Task: estimate the AM05 result for tetragonal manganese aluminum germanide Mn4Al3Ge [P4/mmm, tetragonal].
Answer: D(E) averaged from about 0.2 eV below to about 0.2 eV above EF 0.915 states/eV per atom, DOS spin polarization near EF -76.39 % and largest local magnetic moment (spin contribution) 1.854 μB

Q: What does rVV10 give for trigonal Sn3TiS3Se5 [P3m1, trigonal] (uniaxial strain ε = -0.8% along [1-100])?
A: The ΔE vs. the undeformed cell is 0.420 meV per atom and the σ (uniaxial, tension positive) is -0.803 GPa.

Task: estimate the PBEsol result for trigonal tantalum niobium vanadium nitride Ta3NbVN5 [P3m1, trigonal].
Answer: elastic stiffness coefficient c33 854.0 GPa, elastic stiffness coefficient c44 244.1 GPa, ν_VRH 0.215, longitudinal wave speed cL in a polycrystal 7.450 km/s, S-wave velocity of the polycrystalline material 4.490 km/s and Debye characteristic temperature from elastic data 681.0 K

Q: What does r2SCAN+rVV10 give for trigonal V2S3Te [P3m1, trigonal]?
A: The cell volume per atom is 19.9 Å³/atom.

Task: estimate the r2SCAN+rVV10 result for TiNbMoZn [P4mm].
Answer: cell volume per atom 15.9 Å³/atom

Q: What does r2SCAN give for tetragonal Heusler FeRh2Sb?
A: The calculated band-gap energy is 0.00 eV.

Task: estimate the r2SCAN result for Nb3Ru4Cu [I4/mmm] (-2.4% biaxial strain in the (001) plane).
Answer: a 4.316 angstrom, c 12.62 angstrom, crystal density 10.55 g cm⁻³, mean NN distance 2.624 angstrom, shortest Cu nearest-neighbour distance 2.687 angstrom and maximum distance from Cu to its first-shell neighbors 3.057 angstrom

Q: What does r2SCAN give for monoclinic cesium thallium indium iodide CsTlIn2I4 [P2/m, monoclinic] (uniaxial strain ε = +1% along [010])?
A: The maximum distance from In to its first-shell neighbors is 3.602 angstrom and the ⟨ε⊥⟩ is -0.400 %.

Q: What does r2SCAN give for Cs4LiI5 [R-3m]?
A: The electron band mass is 0.36 m_e.

Q: What does mTASK give for CuAu-I ordered InGaAs2 [P-4m2]?
A: The calculated minimum direct band gap is 0.810 eV.
Experimentally, Ga0.5In0.5As (alloy, F-43m) has a band gap of 0.81 eV.

Q: What does HSE06 give for ZnSnBr6 [R-3]?
A: The calculated minimum direct band gap is 1.833 eV.

Q: What does DD-PBE0 give for ReO3-type WO3 ((111) biaxial strain, ε = +2.4%)?
A: The calculated band-gap energy is 1.43 eV.
As measured, unstrained WO3 (P21/c) has a band gap of 2.75 eV (crystalline).

Q: What does HSE06 give for monoclinic PbSn4GeSi2 [Cm, monoclinic] (+3% biaxial strain parallel to (001), zero out-of-plane strain)?
A: The D(E) averaged from about 0.2 eV below to about 0.2 eV above EF is 0.048 states/eV per atom, the ΔE vs. the undeformed cell is 18.77 meV per atom and the direction-averaged in-plane stress σip (positive for tension) is 3.128 GPa.

Q: What does r2SCAN give for tetragonal intermetallic V3Nb5 [P4/mmm, tetragonal]?
A: The crystal density is 7.872 g cm⁻³, the mean NN distance is 2.729 angstrom, the a is 3.183 angstrom, the c is 12.85 angstrom and the mean distance between the niobium site and the 8 closest atoms is 2.785 angstrom.

Task: estimate the PBEsol result for monoclinic YAg5Ba2Se5S [Cm, monoclinic] (remark: without LO-TO splitting).
Answer: highest Γ-point phonon frequency 242 1/cm

Task: estimate the r2SCAN+SOC result for tetragonal intermetallic Hf4RhPd [P4/mmm, tetragonal].
Answer: cell volume per atom 18.9 Å³/atom

Q: What does PBEsol give for trigonal hafnium titanium gallium carbide HfTiGaC [P-3m1, trigonal]?
A: The D(E) averaged from about 0.2 eV below to about 0.2 eV above EF is 0.326 states/eV per atom, the VRH shear modulus G is 110.8 GPa, the VRH-averaged elastic modulus E is 265.8 GPa, the elastic stiffness coefficient c11 is 314.6 GPa, the elastic stiffness coefficient c12 is 73.59 GPa and the elastic stiffness coefficient c13 is 71.93 GPa.

Task: estimate the HSE12s result for rhombohedral Si5C3 [R3m, rhombohedral] (uniaxial ε_[0001] = +2%, ε⊥ = 0).
Answer: calculated band-gap energy 0.00 eV

Task: estimate the LDA result for 2H β-GaSe (uniaxial strain ε = -1.5% along [1-100]).
Answer: cell volume per atom 23.4 Å³/atom
When unstrained GaSe (P63/mmc) is measured, the volume is 24.24 Å³/atom (diffraction).

Q: What does r2SCAN give for tetragonal scandium yttrium aluminum nitride Sc2YAlN4 [P4mm, tetragonal]?
A: The calculated band-gap energy is 0.37 eV.

Q: What does optPBE-vdW give for tetragonal intermetallic Hf3Pd [P4/mmm, tetragonal]?
A: The cell volume per atom is 20.2 Å³/atom.

Task: estimate the PET-MAD-S 1.6 (machine-learned potential) result for orthorhombic MoWSiN [Pmm2, orthorhombic] (remark: without LO-TO splitting).
Answer: highest Γ-point phonon frequency 559 1/cm

Task: estimate the HSE06 result for tetragonal intermetallic MoCuAl [I4mm, tetragonal].
Answer: calculated band-gap energy 0.00 eV

Task: estimate the rVV10 result for FeB2 [P6/mmm] (remark: without LO-TO splitting).
Answer: highest Γ-point phonon frequency 798 1/cm

Q: What does r2SCAN+D3(BJ)-ATM+SOC give for orthorhombic HfTi3C3N [Amm2, orthorhombic] (keeping the Ti3NbC3N lattice)?
A: The calculated band-gap energy is 0.00 eV.

Task: estimate the LDA result for rhombohedral lithium silver chloride Li4AgCl5 [R3m, rhombohedral].
Answer: formation enthalpy -1.68 eV per atom

Q: What does r2SCAN give for HfTiB4 [P6/mmm] (2 + 2 superlattice)?
A: The phonon-limited basal-plane resistivity at 300 K is 5.874 μΩ cm, the c-axis electron-phonon resistivity at 300 K is 8.181 μΩ cm, the electron-phonon coupling constant λ is 0.137 and the electron mean free path at 300 K is 37.39 nm.

Task: estimate the rev-vdW-DF2 result for HfZrPd3Ag [Imm2].
Answer: D(E) averaged from about 0.4 eV below to about 0.4 eV above EF 0.433 states/eV per atom

Q: What does r2SCAN give for tetragonal copper titanium telluride Cu4TiTe4 [I-42m, tetragonal]?
A: The total (electronic + ionic) dielectric constant is 12.7.

Q: What does r2SCAN+D3(BJ) give for monoclinic P2Se [P21/m, monoclinic] (remark: doubtful: the gap is so narrow that the bands may be inverted)?
A: The electron band mass is 0.21 m_e.

Task: estimate the HSE06 result for MgZn4Se2Te3 [R3m] (-2% uniaxial strain along [1-100]).
Answer: calculated band-gap energy 1.49 eV

Q: What does HSE06 give for FeGa2Si [P63/mmc]?
A: The cell volume per atom is 13.3 Å³/atom.